First-principles data

- HfTa2C3 in P-3m1: DFT (r2SCAN) ρ_calc 11.79 g/cm^3, nearest-neighbor distance averaged over all atoms 2.157 Å, cell parameter a 3.736 Å, unit-cell edge length c 13.43 Å, average of the 4 shortest interatomic distances from the Ta site 2.168 Å
- Br6GeNa2Sn in R3: DFT-PBEsol volume 30.7 Å³/atom
- C3MoNbV in Imm2: hybrid DFT (HSE06) density of states N(E) averaged over approximately E_F ± 0.2 eV 0.423 states/eV per atom
- ScVO4 in P2/c, at 3 GPa: hybrid DFT (HSE06) calculated band-gap energy 3.37 eV; vs experiment: ScVO4 (I41/amd) at ambient pressure: optical gap 3.49 eV (77 K, lowest band of the luminescence excitation spectrum)
- CuPt2Y in P4/mmm: MS2 formation energy per atom -0.76 eV per atom
- In2Sb in P6_3/mmc: TM volume 25.7 Å³/atom
- InMn in P4/mmm: DFT (r2SCAN) net magnetic moment μ 1.90 Bohr magnetons per atom
- HfSc2Zn in P4/mmm, on the lattice of MgSc2Hf: r²SCAN+SOC density of states N(E) averaged over approximately E_F ± 0.2 eV 1.012 states/eV per atom, average v_F 2.468 10⁵ m/s
- Pt2Te in P6_3/mmc: vdW-DF-cx density of states N(E) averaged over approximately E_F ± 0.2 eV 0.485 states/eV per atom
- V2MoRu in Fm-3m: DFT (r2SCAN) cell parameter a 6.038 Å, ρ_calc 9.021 g/cm^3, nearest-neighbor distance averaged over all atoms 2.614 Å
- RbInSe in Cmcm, +1% uniaxial strain along [010]: MACE-MPA-0 (machine-learned potential) (remark: without LO-TO splitting) top zone-centre optical mode 162 cm⁻¹
- Ga2AlAs2P in Cm: PET-OMAD-S+D3(BJ) (machine-learned potential) Hill shear modulus 39.19 GPa, VRH-averaged elastic modulus E 100.3 GPa, maximum zone-centre vibrational frequency of the computational cell 433.7 cm⁻¹, mixing energy relative to Ga2AlP3 and Ga2AlAs3 in the Cmc21 structure 3.517 meV/atom, Voigt-Reuss-Hill Poisson ratio ν_VRH 0.279, Vickers hardness H_V from an empirical formula 5.917 GPa
- Zr4RuAlN2 in P-6m2: DFT (r2SCAN) formation energy per atom -1.13 eV per atom
- AuCHf2 in R3m: DFT-PBEsol formation energy per atom -0.72 eV per atom
- Al3AsSb2 in P3m1, -2.4% biaxial strain in the (0001) plane, other dimensions held: PET-MAD-S 1.6 (machine-learned potential) ΔE vs. the undeformed cell 13.78 meV/atom, avg. in-plane stress (+ = tension) -3.541 GPa
- CSi5 in P-6m2, -3% uniaxial strain along [1-100]: HSEsol density of states N(E) averaged over approximately E_F ± 0.4 eV 0.078 states/eV per atom, ΔE vs. the undeformed cell 8.077 meV/atom, uniaxial normal stress (compression negative) -4.936 GPa
- Li2MgCdN2 in R3m: DFT-PBEsol (remark: without LO-TO splitting) top zone-centre optical mode 526 cm⁻¹
- Te4AsP3Se2 in Cm: r²SCAN+D3(BJ) hole conductivity effective mass (directional harmonic mean) 0.224 m_e, maximum zone-centre vibrational frequency of the computational cell 309.7 cm⁻¹
- AuCuRb2Se2 in C2/m, +1% uniaxial strain along [001]: DFT-PBEsol ΔE vs. the undeformed cell 0.414 meV/atom, uniaxial normal stress (compression negative) 0.389 GPa
- In2Ni2Sr in I4/mmm: DFT (r2SCAN) bulk resistivity at room temperature 12.1 μΩ·cm
- MgS5SeZn5 in Cm: MVS electron band mass 0.23 m_e
- Ag2CO3 in P21/m, +0.75% shear strain between [001] and [010]: HISS calculated direct gap E_g,dir 3.641 eV, ΔE vs. the undeformed cell 0.060 meV/atom, shear stress τ 0.181 GPa
- Cl6InSr2Tl in R3: DFT (r2SCAN) electron band mass 0.89 m_e
- Cd3MgSeTe3 in Pmm2, +2% uniaxial strain along [010], other dimensions held: DFT (r2SCAN) (remark: without LO-TO splitting) top zone-centre optical mode 258 cm⁻¹
- CuHfRh2 in P4/mmm: hybrid DFT (HSE06) volume 14.6 Å³/atom
- ZnAlPS in R3m: PET-OMAD-S (machine-learned potential) Hill shear modulus 39.58 GPa, VRH-averaged elastic modulus E 101.6 GPa, C11 137.4 GPa, C12 51.10 GPa, C13 43.51 GPa, C33 151.6 GPa
- MoS5Se3W3 in P3m1, +0.8% uniaxial strain along [11-20]: DFT (LDA) calculated band-gap energy 0.58 eV
- AgCu3Sn2Y4 in Cm: DFT-PBEsol calculated band-gap energy 0.00 eV
- Al3AsInP3 in Pmm2: HSEsol calculated direct gap E_g,dir 2.133 eV
- Al3SiTa2 in Fmmm: PET-MAD-S 1.6 (machine-learned potential) Hill shear modulus 55.40 GPa, VRH-averaged elastic modulus E 140.4 GPa, Voigt-Reuss-Hill Poisson ratio ν_VRH 0.267, polycrystalline longitudinal sound velocity 5.142 km s⁻¹, isotropic aggregate V_S 2.900 km s⁻¹, Debye temperature from elastic constants 355.1 K
- PdPtSi4 in P4/mmm: PET-OMAD-S (machine-learned potential) (remark: without LO-TO splitting) top zone-centre optical mode 352 cm⁻¹
- AlAs2B2P in Imm2: DFT-PBEsol bulk modulus B_0 116 GPa